formula & symmetry & case & observed & method & remark & theoretical band-gap energy [eV] \\
\hline
HgCu$_2$SiS$_4$ & Pmn2$_1$ & - & - & HSE06+D3 & - & 1.82 \\
NaAsS2 & R-3 & - & NaAsS2 (P21/c): band gap 2.23 eV & HSE & - & 3.13 \\
α-bismuth tetratitanate & - & - & optical gap 3.24 eV (monoclinic, powder, UV-Vis diffuse reflectance) & an optimally tuned hybrid with spin-orbit coupling & - & 3.81 \\
Ti$_3$Sb$_4$O$_{12}$ & Ccc2 & - & - & HSE & - & 3.64 \\
Zn2SnGeP4 & I-4 & - & - & r²SCAN+rVV10 & - & 1.39 \\
Ba8GeW16O51(TeO3)7 & Cm & - & - & HSE & - & 4.05 \\
Cu$_3$SiSe$_4$ & I$\bar{4}$2m & - & - & HSE06+D3 & - & 0.00 \\
AlGa$_7$Cu$_8$O$_{16}$ & P1 & - & - & HSE & - & 1.36 \\
Ir$_{19}$Ca$_5$P$_{12}$ & P$\bar{6}$2m & - & - & r²SCAN & - & 0.00 \\
SnBaLi$_2$Te$_4$ & I$\bar{4}$2m & start: r²SCAN & - & GW (G0W0 from r²SCAN) & - & 1.61 \\
Pt$_8$Ho & I4/mmm & - & - & r²SCAN & 4f levels left out & 0.00 \\
CaGeSe2 & R-3m & - & - & DD-RSH-CAM with spin-orbit coupling & - & 1.96 \\